Simulation summary

- SnO2 (space group No. 154): PBE+D3(BJ) volume 15.9 Å³/atom [measured: SnO2 (P42/mnm): volume 11.91 Å³/atom (diffraction)]